Calculated properties

compound	symmetry	case	functional	remark	result	experiment
ordered Hg<sub>0.25</sub>Zn<sub>0.75</sub>Se<sub>0.5</sub>Te<sub>0.5</sub>	R3m, #160	-	HSE06	-	calculated lowest direct band-gap energy E<sub>dir</sub> 0.473 eV	-
Ni4ZnSb	C2/m	-	r2SCAN+rVV10	-	volume 12.2 Å³/atom	-
Cs<sub>2</sub>SrGe<sub>2</sub>Se<sub>2</sub>S<sub>2</sub>	C2/m, #12	-	PBEsol	-	electron effective mass m* 0.30 m_0	-
rock-salt PbSe	Fm-3m	+1.2% biaxial strain in the (110) plane	HSE06	-	volume 29.8 Å³/atom	unstrained PbSe (Fm-3m): volume 28.67 Å³/atom (298 K, diffraction)
EuB2	I4/mmm	-	HSE12s	not the ground state	density of states within about 0.2 eV of the Fermi energy 0.254 states/eV per atom; degree of spin polarisation around E<sub>F</sub> -29.03 %; maximum local spin moment 6.138 μ_B	-
MgBeSn<sub>2</sub>P<sub>2</sub>As<sub>2</sub>	P1, #1	-	PBEsol	-	volume 23.2 Å³/atom	-
NiAuSn	I4/mmm, #139	-	SCAN+rVV10	-	density of states within about 0.2 eV of the Fermi energy 0.660 states/eV per atom	-
gallium(III) arsenide	P4<sub>2</sub>/mnm, #136	-	r2SCANh	-	calculated energy gap 1.47 eV	GaAs (phase not stated): band gap 1.43 eV (E0 gap)
Ca<sub>3</sub>Pt<sub>2</sub>Au	P4/mmm, #123	-	PBEsol	-	unit-cell edge length a 3.464 angstrom; unit cell dimension c 10.55 angstrom; ρ<sub>calc</sub> 9.277 g/cm³; average nearest-neighbor distance 2.989 angstrom	-
KNa<sub>2</sub>P	Pmmn, #59	(001) in-plane biaxial strain of +1.5%	WC	without LO-TO splitting	highest optical phonon frequency at Γ 224 cm-1	-
LaFeF<sub>6</sub>	Fm-3m, #225	(110) in-plane biaxial strain of +1.6%	CAM-B3LYP	-	calculated energy gap 8.47 eV	-
LiAlSe2	I4/mcm	-	mTASK	-	harmonic average of the effective mass of holes over crystal directions 0.668 m_0	-
FeAsO4	I41md	-	vdW-DF-C09	-	net spin moment 0.17 μ_B/atom	-
strontium zinc oxide	P3<sub>1</sub>21, #152	-	HSE06	-	calculated lowest direct band-gap energy E<sub>dir</sub> 3.865 eV; harmonic average of the effective mass of holes over crystal directions 2.524 m_0	SrZnO2 (Pnma): band gap 3.95 eV (nanostructure, optical absorption edge)
Fr<sub>2</sub>NaBiH<sub>2</sub>F<sub>4</sub>	I4/mmm, #139	-	PBEsol	-	volume 19.6 Å³/atom	-
Nb<sub>6</sub>C<sub>2</sub>ON<sub>3</sub>	Cm, #8	(001)-plane biaxial strain: +2.4%, cell clamped out of plane	r²SCAN	-	density of states within about 0.4 eV of the Fermi energy 0.153 states/eV per atom; strain energy per atom 26.68 meV/atom; average of the two in-plane principal stresses (tension taken as positive) 14.41 GPa	-
CuPt-ordered InAlP2	R3m	-	PET-OMat-S+D3(BJ) (machine-learned potential)	-	frequency of the lowest Γ-point optical mode (negative values denote imaginary frequencies) 67.47 cm-1; κ<sub>l</sub>,avg (300 K) 33.52 W m-1 K-1; κ<sub>ph</sub>(300 K) perpendicular to the c axis 36.94 W m-1 K-1; c-axis component of the lattice thermal conductivity tensor at 300 K 26.68 W m-1 K-1; average κ<sub>L</sub> at 300 K (isotopically pure) 33.63 W m-1 K-1	-
BaAl<sub>4</sub>	I4/mmm, #139	-	PBEsol	without LO-TO splitting	highest optical phonon frequency at Γ 342 cm-1	-
lanthanum fluoride sulfide	P6<sub>3</sub>/mmc, #194	-	B1WC	-	calculated lowest direct band-gap energy E<sub>dir</sub> 2.919 eV	LaSF (P4/nmm): optical gap 2.8 eV (at an unstated temperature)
fluorite-type magnesium hydride	-	-	PBEsol	-	volume 8.8 Å³/atom	MgH2 (P42/mnm): volume 10.27 Å³/atom (diffraction)
Sr<sub>2</sub>MgAu	Amm2, #38	-	PET-OMat-S (machine-learned potential)	-	arithmetic mean of the Voigt and Reuss shear moduli 8.43 GPa; VRH Young's modulus 22.54 GPa; ν (Hill average) 0.337; longitudinal acoustic velocity (polycrystalline average) 2.659 km s⁻¹; transverse wave speed c<sub>T</sub> in a polycrystalline solid 1.318 km s⁻¹; Debye temperature from elastic constants 136.0 K	-
Mg<sub>6</sub>GaSn	Amm2, #38	-	LDA	-	density of states within about 0.2 eV of the Fermi energy 0.324 states/eV per atom	-
NaIn2I3	Immm	-	LDA	without LO-TO splitting	highest optical phonon frequency at Γ 140 cm-1	-
HgZn7S6Te2	P3m1	-	PBEsol	-	volume 22.0 Å³/atom	-
B20 nickel monosilicide	-	-1.2% strain applied along the [111] axis	PBEsol+DMFT	-	largest screened d-shell local moment in the paramagnetic phase 0.028 μ_B; instantaneous d-shell moment (maximum over sites) 0.962 μ_B; m*/m<sub>band</sub> 1.114	-
Sr<sub>2</sub>Pd	I4/mmm, #139	-	PBEsol	without LO-TO splitting	highest optical phonon frequency at Γ 137 cm-1	-
MgYPdRh	F-43m, #216	-	PBEsol+DMFT	-	largest screened d-shell local moment in the paramagnetic phase 0.025 μ_B; instantaneous d-shell moment (maximum over sites) 1.074 μ_B; m*/m<sub>band</sub> 1.039	-
AgAlSnTe<sub>3</sub>S	P1, #1	-	MACE-MPA-0+D3(BJ) (machine-learned potential)	-	bulk modulus B 30 GPa	-
Sn<sub>4</sub>PbSeTe<sub>4</sub>	Cm, #8	-	r2SCAN+rVV10	doubtful: it includes the strain energy of another functional's geometry	formation energy per atom -0.35 eV atom⁻¹	-
Lu<sub>4</sub>Cu<sub>4</sub>O<sub>4</sub>SSe<sub>3</sub>	P4mm, #99	-	PET-OMAD-S (machine-learned potential)	doubtful: it relaxed to a cell whose proportions differ from the given one's by over 8%	frequency of the lowest Γ-point optical mode (negative values denote imaginary frequencies) 21.70 cm-1	-
Cs<sub>2</sub>Cd<sub>3</sub>Zr<sub>2</sub>S<sub>8</sub>	P-1, #2	-	r2SCAN+rVV10	-	formation energy per atom -1.33 eV atom⁻¹	-
niobium arsenide	I4<sub>1</sub>md, #109	(100)-plane biaxial strain: +2.4%, cell clamped out of plane	SOGGA11	-	calculated energy gap 0.00 eV	unstrained NbAs (I41md): band gap 0 eV (a metal, no gap)